NbTiHfN₃ (P3m1, no. 156); PET-OMat-S (machine-learned potential); cell volume per atom 11 Å³ per atom
PdFe₂Ti₃ (P4/mmm, no. 123), +1% (001) biaxial strain; MACE-MPA-0 (machine-learned potential); cell volume per atom 14 Å³ per atom
SnV₂O₆ (P3̄1m, no. 162), non-spin-polarized; DFT-PBEsol; cell volume per atom 10 Å³ per atom
Hg₃ZnMg₂O₆ (C2/m, no. 12); DFT-PBEsol; cell volume per atom 13 Å³ per atom
Sn₃PdAu₃ (R3̄, no. 148); DFT-PBEsol; cell volume per atom 22 Å³ per atom
CuTmGe (P6₃mc, no. 186), under uniaxial strain of -1.2% in the [112̄0] direction; DFT-PBEsol; cell volume per atom 18 Å³ per atom
rhodium diantimonide (P2₁/c, no. 14), under uniaxial strain of +2.4% in the [100] direction; DFT (r2SCAN); cell volume per atom 22 Å³ per atom [observed: unstrained RhSb2 (P21/c): volume = 21.58 Å³/atom (diffraction)]
NbGeO₄ (Cmmm, no. 65), -1% (001) biaxial strain; DFT-PBEsol; cell volume per atom 10 Å³ per atom
CuNb₆AsP (P6̄, no. 174), -1.2% (0001) biaxial strain; PET-MAD-S 1.6 (machine-learned potential); cell volume per atom 16 Å³ per atom
Zr₃HfSb₂P₂ (P3m1, no. 156), -1.5% (101̄0) biaxial strain; hybrid DFT (HSE06); cell volume per atom 20 Å³ per atom
AgYIn2I6 (R3); DFT-PBEsol; cell volume per atom 38 Å³ per atom
Al₂GaInP₂SbAs (Cm, no. 8), -1% (010) biaxial strain; DFT (r2SCAN); cell volume per atom 24 Å³ per atom
C14H14N4O4 (P-1), +1.5% biaxial strain in the (100) plane; PET-OMAD-S+D3(BJ) (machine-learned potential); cell volume per atom 9 Å³ per atom [observed: unstrained C14H14N4O4 (P-1): volume = 9.93 Å³/atom (298 K, diffraction)]
AlSrGeH (P3m1, no. 156); rev-vdW-DF2; cell volume per atom 20 Å³ per atom
RbSeO2F (P21/m), -1.6% biaxial strain in the (001) plane; MACE-MPA-0 (machine-learned potential); cell volume per atom 22 Å³ per atom
Mo₃B₂ (P4/mbm, no. 127); mBEEF; cell volume per atom 11 Å³ per atom
Ba6SSe3Te2 (C2/m), -1.6% biaxial strain in the (100) plane; PET-OMat-S+D3(BJ) (machine-learned potential); cell volume per atom 37 Å³ per atom
Ruddlesden-Popper Sr2SnO4 (I4/mmm); DFT (r2SCAN); cell volume per atom 15 Å³ per atom
CdSr2O3 (Immm); DFT (r2SCAN); cell volume per atom 16 Å³ per atom
CrTi₆Sb₂ (Amm2, no. 38), at 9 GPa; PET-OMAD-S (machine-learned potential); cell volume per atom 16 Å³ per atom
SnGe2Si2 (Imm2), +1.5% uniaxial strain along [100]; GFN1-xTB (tight binding); cell volume per atom 25 Å³ per atom
Ni₂Co₂Hf₃Si₅ (Pmm2, no. 25); DFT (r2SCAN); cell volume per atom 15 Å³ per atom
C₁₀H₄Bi₂S₂ (P2₁/c, no. 14), -1% (001) biaxial strain; rVV10; cell volume per atom 14 Å³ per atom
Zr3NbIn2C2 (P3m1); HSE12; cell volume per atom 17 Å³ per atom
ordered AlP₀.₅As₀.₅ (R3m, no. 160); mBEEF; cell volume per atom 22 Å³ per atom
Ga₃PdPt₂LaCa₂ (Amm2, no. 38); DFT-PBEsol; cell volume per atom 20 Å³ per atom
AgPt₄Sr₂Sb₃ (P4̄m2, no. 115), under uniaxial strain of -1.5% in the [001] direction; DFT-PBEsol; cell volume per atom 22 Å³ per atom
hexagonal dilithium peroxide (P6₃/mmc, no. 194), under uniaxial strain of +0.75% in the [11̄00] direction; DFT-PBEsol; cell volume per atom 8 Å³ per atom [observed: unstrained LiO (P63/mmc): volume = 8.37 Å³/atom (diffraction)]
C₅FeO₅ (C2/c, no. 15), at 2 GPa; MACE-MPA-0+D3(BJ) (machine-learned potential); cell volume per atom 14 Å³ per atom [observed: C5FeO5 (C2/c) at ambient pressure: volume = 16.01 Å³/atom (diffraction)]
α-Ti (P63/mmc), -0.5% biaxial strain in the (11-20) plane; DFT-PBEsol; cell volume per atom 17 Å³ per atom [observed: unstrained Ti (P63/mmc): volume = 17.64 Å³/atom (diffraction)]
Mo₃NbHf₂ (R3̄m, no. 166), -2% (0001) biaxial strain; PBEsol+D3(BJ); cell volume per atom 17 Å³ per atom
In₃Te₂ (R3̄m, no. 166), at 2 GPa; DFT-PBEsol; cell volume per atom 28 Å³ per atom